First-principles data

Task: estimate the PBE+D3(BJ) result for SnMoS4 (space group P-6m2) (-2% biaxial strain in the (0001) plane) (remark: without LO-TO splitting).
Answer: highest zone-center phonon 439 cm-1

Task: estimate the MACE-MPA-0+D3(BJ) (machine-learned potential) result for Zn3Pb5O8 (space group P4mm) (remark: without LO-TO splitting).
Answer: highest zone-center phonon 542 cm-1

Q: What does LDA give for SnO₂ (space group P3₁21) (remark: without LO-TO splitting)?
A: The highest zone-center phonon is 740 cm-1.
When SnO2 (P42/mnm) is measured, the highest zone-centre phonon is 781 cm⁻¹ (Raman).

Task: estimate the r2SCAN result for ordered Sc₀.₅In₀.₅N (space group P4/mmm) (remark: without LO-TO splitting).
Answer: highest zone-center phonon 524 cm-1

Task: estimate the revPBE+D3(BJ) result for 2H-SnS₂ (space group P-3m1) (remark: without LO-TO splitting).
Answer: highest zone-center phonon 338 cm-1
Measurements on it find a highest zone-centre phonon of 339 cm⁻¹ (single crystal, room-temperature far-infrared reflectivity).

Task: estimate the rigid-ion Morse (force field) result for ordered Mg₀.₅Zn₀.₅O (space group Pmn2₁) (uniaxial [010] strain of -3%) (remark: without LO-TO splitting).
Answer: highest zone-center phonon 653 cm-1

Task: estimate the PET-OMat-S (machine-learned potential) result for ordered GaP₀.₆As₀.₄ (space group R3m) (remark: without LO-TO splitting).
Answer: highest zone-center phonon 363 cm-1

Q: What does SevenNet-l3i5 (machine-learned potential) give for FeMnBi₂O₆ (space group R3) (remark: without LO-TO splitting)?
A: The highest zone-center phonon is 479 cm-1.

Q: What does PBEsol give for rhombohedral Bi (space group R-3m) (-0.75% biaxial strain in the (0001) plane) (remark: without LO-TO splitting)?
A: The highest zone-center phonon is 100 cm-1.
In experiments on unstrained Bi (rhombohedral, R-3m), the highest zone-centre phonon is 100 cm⁻¹ (inelastic neutron scattering).

Task: estimate the r2SCAN result for zincblende CdTe (space group F-43m) (remark: without LO-TO splitting).
Answer: highest zone-center phonon 137 cm-1
In the lab, CdTe (F-43m) shows a highest zone-centre phonon of 141 cm⁻¹ (Raman scattering).

Q: What does r2SCAN give for a nanosheet of TaS₂ (under an in-plane biaxial strain of +2.4%) (remark: without LO-TO splitting)?
A: The highest zone-center phonon is 391 cm-1.

Q: What does r2SCAN+D3(BJ)-ATM give for ordered In₀.₂₅Al₀.₇₅N (space group P3m1) (pressure: 8 GPa) (remark: without LO-TO splitting)?
A: The highest zone-center phonon is 877 cm-1.

Task: estimate the PBE result for ZnTe (space group F-43m) (+1.5% biaxial (001) strain at constant perpendicular cell length) (remark: without LO-TO splitting).
Answer: highest zone-center phonon 161 cm-1
Experiment gives unstrained ZnTe (zinc blende, F-43m) a highest zone-centre phonon of 177 cm⁻¹ (single crystal, 300 K, off-resonance Raman).

Q: What does PBE+D3 give for rocksalt SrO (space group Fm-3m) (pressure: 5 GPa) (remark: doubtful; without LO-TO splitting)?
A: The highest zone-center phonon is 233 cm-1.
In the lab, SrO (Fm-3m) at ambient pressure shows a highest zone-centre phonon of 224 cm⁻¹.

Task: estimate the PBEsol result for Ca₃AsI₃ perovskite (remark: without LO-TO splitting).
Answer: highest zone-center phonon 187 cm-1

Q: What does PET-MAD-S 1.6+D3(BJ) (machine-learned potential) give for GaP (space group P63mc) (on the lattice of InP) (remark: without LO-TO splitting)?
A: The highest zone-center phonon is 286 cm-1.
As measured, unstrained GaP (F-43m) has a highest zone-centre phonon of 366 cm⁻¹ (300 K, infrared reflectivity).

Task: estimate the EAM (force field) result for ordered W₀.₅Mo₀.₅ (space group Cmme) (pressure: 6 GPa) (remark: without LO-TO splitting).
Answer: highest zone-center phonon 280 cm-1

Task: estimate the SevenNet-l3i5 (machine-learned potential) result for LaScNb2O8 (space group C2) (remark: without LO-TO splitting).
Answer: highest zone-center phonon 773 cm-1

Q: What does PBEsol give for CaSb₂O₆ (space group P-31m) (keeping the PbSb₂O₆ lattice) (remark: without LO-TO splitting)?
A: The highest zone-center phonon is 613 cm-1.

Q: What does PBEsol give for Ca3SbN (space group Pm-3m) (+2% uniaxial strain along [110], other dimensions held) (remark: without LO-TO splitting)?
A: The highest zone-center phonon is 322 cm-1.

Q: What does PET-OMat-S (machine-learned potential) give for AuInSn3 (space group Cc) (remark: without LO-TO splitting)?
A: The highest zone-center phonon is 130 cm-1.

Q: What does PBE+D3(BJ) give for InSbSe2Te (space group R3m) (remark: without LO-TO splitting)?
A: The highest zone-center phonon is 189 cm-1.

Task: estimate the SevenNet-0 (machine-learned potential) result for ordered NaZnAs₀.₂₅P₀.₇₅ (space group P-43m) (remark: without LO-TO splitting).
Answer: highest zone-center phonon 287 cm-1

Task: estimate the revPBE result for wurtzite SiGe (space group P63mc) (remark: without LO-TO splitting).
Answer: highest zone-center phonon 395 cm-1
Measurements on Si0.5Ge0.5 (diamond-type random alloy, Fd-3m) find a highest zone-centre phonon of 490 cm⁻¹ (film, 300 K, Raman scattering).

Task: estimate the PBE+D3(BJ) result for ZrTe2 (space group P-3m1) (remark: without LO-TO splitting).
Answer: highest zone-center phonon 224 cm-1

Task: estimate the optB88-vdW result for PbFCl-type BaFCl (keeping the BaFBr lattice) (remark: without LO-TO splitting).
Answer: highest zone-center phonon 264 cm-1

Q: What does PET-OMat-S (machine-learned potential) give for NiPtIr₂ (space group Pmmm) (remark: without LO-TO splitting)?
A: The highest zone-center phonon is 212 cm-1.

Q: What does MACE-MPA-0+D3(BJ) (machine-learned potential) give for SnTiMg₄O₈ (space group P2/m) (remark: without LO-TO splitting)?
A: The highest zone-center phonon is 701 cm-1.

Task: estimate the PBEsol result for rutile-type IrO₂ (remark: without LO-TO splitting).
Answer: highest zone-center phonon 750 cm-1
As measured, it has a highest zone-centre phonon of 752 cm⁻¹ (rutile, Raman scattering).

Q: What does PET-OMat-S (machine-learned potential) give for HfZrMoN3 (space group P-3m1) (remark: without LO-TO splitting)?
A: The highest zone-center phonon is 558 cm-1.

Q: What does PET-OMat-S (machine-learned potential) give for ordered Sc₀.₈₇₅Al₀.₁₂₅N (space group R-3m) (remark: without LO-TO splitting)?
A: The highest zone-center phonon is 659 cm-1.

Task: estimate the LDA result for orthorhombic NaOH (remark: without LO-TO splitting).
Answer: highest zone-center phonon 3612 cm-1